Computed values

Within r²SCAN, HfTaN (P4/nmm, tetragonal) is found to have a formation enthalpy of -1.23 eV/atom.

full-Heusler Cu<sub>2</sub>MnIn was studied in r²SCAN, where its formation enthalpy equals -0.06 eV/atom.

Within r²SCAN, Li<sub>6</sub>Nb<sub>2</sub>O<sub>7</sub> (P-1, triclinic) is found to have a formation enthalpy of -2.44 eV/atom.

Within r²SCAN, MgTa2N3 (P63/mcm) is found to have a formation enthalpy of -1.40 eV/atom.

Within r²SCAN, TaNb5C6 (C2/m) is found to have a formation enthalpy of -0.65 eV/atom.

Within r²SCAN, SrAl2Se4 (Cccm) is found to have a formation enthalpy of -1.48 eV/atom.

Within r2SCAN+U, Fe<sub>15</sub>O<sub>16</sub> (P-1, triclinic) is found to have a formation enthalpy of -1.46 eV/atom.

Within r²SCAN, Mn<sub>3</sub>Fe (Immm, orthorhombic) is found to have a formation enthalpy of 0.05 eV/atom.

Within r²SCAN, zircon-type YVO<sub>4</sub> is found to have a formation enthalpy of -3.29 eV/atom.

Sc2V3O8 (C2/m) was studied in r²SCAN, where its formation enthalpy equals -3.14 eV/atom.

Within r²SCAN, cubic SrF2 (Fm-3m) is found to have a formation enthalpy of -4.24 eV/atom. Experiment gives it a formation enthalpy of -4.202 eV/atom (298 K).

cubic GaN was studied in r²SCAN, where its formation enthalpy equals -0.62 eV/atom. Measurements on GaN (P63mc) find a formation enthalpy of -130 kJ/mol (a quantity whose measured values have been debated).

Sr<sub>5</sub>FeMo<sub>4</sub>O<sub>15</sub> (C2/m, monoclinic) was studied in r²SCAN, where its formation enthalpy equals -2.62 eV/atom.

La<sub>6</sub>FeTl<sub>2</sub> (C2/m, monoclinic) was studied in r²SCAN, where its formation enthalpy equals -0.24 eV/atom.

Tl<sub>3</sub>FeO<sub>6</sub> (R-3, rhombohedral) was studied in HSE, where its formation enthalpy equals -0.84 eV/atom.

Fe<sub>3</sub>Al<sub>2</sub>Si<sub>4</sub> (Cmcm, orthorhombic) was studied in r²SCAN, where its formation enthalpy equals -0.25 eV/atom.